{"formula": "AgCuMn2Sb2", "sg": "P-4m2", "case": "-0.75% biaxial strain in the (001) plane", "xc": "GGA-PBEsol", "magnetic moment per atom [μB/atom]": 0.0}
{"formula": "GdPd3As2", "sg": "C2/m", "xc": "PBE+U", "magnetic moment per atom [μB/atom]": 0.4}
{"formula": "α-NaFeO2", "sg": "R-3m", "experiment": "saturation moment per atom = 1.25 μB (in a saturating field, pulsed-field magnetization to 25 T)", "xc": "rSCAN", "remark": "not the ground state", "magnetic moment per atom [μB/atom]": 1.2}
{"formula": "CeScSi-type GdTiGe", "case": "(001) in-plane biaxial strain of -1%", "experiment": "unstrained GdTiGe (I4/mmm): saturation moment per atom = 2.333 μB (polycrystal, 10 K, saturation magnetisation)", "xc": "r²SCAN", "magnetic moment per atom [μB/atom]": 3.0}
{"formula": "rhombohedral CrBr3", "case": "-1.5% strain applied along the [1-100] axis", "experiment": "unstrained CrBr3 (R-3): saturation moment per atom = 0.75 μB", "xc": "rev-vdW-DF2", "magnetic moment per atom [μB/atom]": 0.8}
{"formula": "RuFe2Pt", "sg": "P4/mmm", "xc": "WC", "magnetic moment per atom [μB/atom]": 0.0}
{"formula": "HfTiV2O8", "sg": "Pm", "case": "(010) in-plane biaxial strain of +2.4%", "xc": "PBE+U", "magnetic moment per atom [μB/atom]": 0.2}
{"formula": "CrMoN2", "sg": "P4/mmm", "xc": "GGA-PBEsol", "magnetic moment per atom [μB/atom]": 0.5}
{"formula": "chromite (FeCr2O4)", "case": "(001) in-plane biaxial strain of -1%", "experiment": "unstrained FeCr2O4 (spinel, Fd-3m): saturation moment per atom = 0.12 μB", "xc": "r2SCAN+rVV10", "magnetic moment per atom [μB/atom]": 0.3}
{"formula": "MnPd", "sg": "P4/mmm", "xc": "PBE+rVV10L", "magnetic moment per atom [μB/atom]": 0.0}
{"formula": "RuFeAl2", "sg": "P4/mmm", "case": "at 4 GPa", "xc": "GGA-PBE", "remark": "doubtful", "magnetic moment per atom [μB/atom]": 0.2}
{"formula": "Nb2CrN3", "sg": "P-6m2", "case": "using the Nb2MoN3 cell parameters", "xc": "GGA-PBEsol", "magnetic moment per atom [μB/atom]": 0.2}
{"formula": "FeRuP", "sg": "Amm2", "xc": "GGA-PBE", "magnetic moment per atom [μB/atom]": 0.7}
{"formula": "CuMn4O8", "sg": "R-3m", "xc": "GGA-PBEsol", "magnetic moment per atom [μB/atom]": 0.8}
{"formula": "HfVO4", "sg": "Pc", "case": "moments aligned ferromagnetically", "xc": "GGA-PBEsol", "magnetic moment per atom [μB/atom]": 0.2}
{"formula": "MnFe2CoNi2", "sg": "P2/m", "xc": "GGA-PBEsol", "magnetic moment per atom [μB/atom]": 2.0}
{"formula": "MnS", "sg": "P63/mmc", "case": "at 10 GPa", "xc": "r²SCAN", "magnetic moment per atom [μB/atom]": 0.0}
{"formula": "RbSbCrO4", "sg": "R-3", "xc": "r²SCAN", "magnetic moment per atom [μB/atom]": 0.4}
{"formula": "Mg3RhFeO6", "sg": "C2/c", "xc": "r²SCAN", "magnetic moment per atom [μB/atom]": 0.0}
{"formula": "Fe3Ni2", "sg": "P4/mmm", "case": "-0.75% biaxial strain in the (100) plane", "experiment": "unstrained Fe0.6Ni0.4 (alloy, Fm-3m): saturation moment per atom = 1.78 μB (magnetisation)", "xc": "GGA-PBE", "magnetic moment per atom [μB/atom]": 1.8}
{"formula": "AgCoNbO4", "sg": "P4322", "xc": "PBE+U", "magnetic moment per atom [μB/atom]": 0.0}
{"formula": "SbVCl4I4", "sg": "Pmmm", "xc": "LDA", "magnetic moment per atom [μB/atom]": 0.1}
{"formula": "Mn6GaPdN2", "sg": "Fm-3m", "xc": "LDA", "magnetic moment per atom [μB/atom]": 0.2}
{"formula": "CoPtCu", "sg": "P3m1", "case": "+0.8% biaxial strain in the (0001) plane", "xc": "LDA", "magnetic moment per atom [μB/atom]": 0.6}